{"formula": "chalcostibite CuSbS₂", "xc": "MS2", "volume [Å³/atom]": 20, "experimental value": "volume 20.69 Å³/atom (diffraction)"}
{"formula": "MnGa₄", "sg": "#229", "xc": "BLYP", "volume [Å³/atom]": 19}
{"formula": "Ba3V2O8", "sg": "R-3m", "xc": "revPBE+D3", "volume [Å³/atom]": 16, "experimental value": "volume 15.88 Å³/atom (diffraction)"}
{"formula": "C15 LuRh₂", "xc": "PET-MAD (a learned potential that was trained on r²SCAN), at its own relaxed structure and not DFT's", "volume [Å³/atom]": 17, "experimental value": "volume 16.58 Å³/atom (diffraction)"}
{"formula": "Rb₃Sb₂Br₉", "sg": "#164", "xc": "MS2", "volume [Å³/atom]": 37, "experimental value": "volume 37.89 Å³/atom (diffraction)"}
{"formula": "Zr5Ge3", "sg": "P63/mcm", "xc": "B3LYP", "volume [Å³/atom]": 20}
{"formula": "Pb5(PO4)3Cl", "sg": "P63/m", "xc": "r²SCAN+D3", "volume [Å³/atom]": 15, "experimental value": "volume 15.14 Å³/atom (diffraction)"}
{"formula": "LuNi", "sg": "#62", "xc": "LAK", "volume [Å³/atom]": 19}
{"formula": "cooperite (PtS)", "xc": "DFT-PBE", "volume [Å³/atom]": 19, "experimental value": "volume 18.36 Å³/atom (diffraction)"}
{"formula": "K₄Nb₂S₁₁", "sg": "#29", "xc": "DFT-PBE", "volume [Å³/atom]": 28, "experimental value": "volume 25.87 Å³/atom (293 K, diffraction)"}
{"formula": "Fe₄O₅", "sg": "#63", "xc": "BEEF-vdW", "volume [Å³/atom]": 10, "experimental value": "volume 9.94 Å³/atom (diffraction)"}
{"formula": "TbMnO₃", "sg": "#62", "xc": "LAK", "volume [Å³/atom]": 12, "experimental value": "volume 11.49 Å³/atom (diffraction)"}